DFT results

the Nb-W-Al compound Nb$_2$WAl (space group Fm$\bar{3}$m, #225) was studied in GGA-PBEsol, where its softest optical mode frequency at q = 0 (negative if unstable) equals 125.3 cm^-1. Within r2SCAN meta-GGA, L11 PdAg (space group R-3m) is found to have a density of states within about 0.4 eV of the Fermi energy of 0.454 states/eV per atom. CdAl$_2$SeTe$_3$ (space group P1, #1) (uniaxial strain ε = -1.5% along [010]) was studied in r2SCAN meta-GGA, where its calculated direct band gap equals 2.198 eV. Cd$_5$MgS$_5$Se (space group P3m1, #156) was studied in GGA-PBEsol, where its calculated electronic band gap equals 1.25 eV. Within GFN1-xTB (tight binding), rock-salt InAs (space group Fm-3m) (-1% biaxial strain in the (001) plane) is found to have an E(ε) − E(0) of 3.713 meV atom⁻¹ and a half-trace of the in-plane stress tensor (compression negative) of -3.074 GPa. Within PET-OMAD-S (machine-learned potential), the Mg-Sc-Cu-Sn compound MgScCuSn (space group F$\bar{4}$3m, #216) is found to have a longitudinal sound velocity v$_l$ (polycrystalline) of 4.260 km s⁻¹, a polycrystalline shear wave velocity of 2.015 km s⁻¹ and an elastic Debye temperature θ$_D$ of 254.2 K. Within HSE06 hybrid DFT, Cd$_2$SnGeP$_4$ (space group I$\bar{4}$, #82) is found to have an average electron effective mass of 0.10 m₀. Within r2SCAN meta-GGA, CsLaTe$_2$ (cesium lanthanum telluride) (space group R3m, #160) is found to have a ΔE$_f$ of -1.76 eV/atom. Cd3Te2Se (space group Cm) was studied in PET-OMat-S (machine-learned potential), where its ΔE$_f$ equals -0.51 eV/atom. Within r2SCAN meta-GGA, Fr$_2$PdPtH$_4$ (francium palladium platinum hydride) (space group Amm2, #38) is found to have a ΔE$_f$ of -0.35 eV/atom. Within GGA-PBEsol, Sr2Pd (space group Fm-3m) is found to have a softest optical mode frequency at q = 0 (negative if unstable) of 100.0 cm^-1. Within r2SCAN meta-GGA, In$_2$AlGaS$_4$ (indium aluminum gallium sulfide) (space group I$\bar{4}$2m, #121) is found to have a softest optical mode frequency at q = 0 (negative if unstable) of -65.14 cm^-1. Within optB88-vdW, the Ag-Cu-In-Bi compound AgCuIn$_2$Bi$_2$ (space group F222, #22) is found to have a volume of 24.4 Å³ per atom. In the lab, AgNCO (P21/m) shows a highest zone-centre phonon of 2152 cm⁻¹ (powder, FT-IR absorption). Within r2SCAN+D3(BJ), AgNCO (space group P21/m) (remark: without LO-TO splitting) is found to have a maximum zone-center phonon frequency (no LO-TO splitting) of 2280 cm^-1. Within HSEsol, Ge$_5$Si$_3$ (space group R3m, #160) is found to have a calculated electronic band gap of 0.98 eV. Within r2SCAN meta-GGA, Cd$_3$Hg$_2$Te$_5$ (cadmium mercury telluride) (space group R3m, #160) (remark: doubtful: the gap is so narrow that the bands may be inverted) is found to have a harmonic mean of the directional hole effective masses of 0.080 m₀.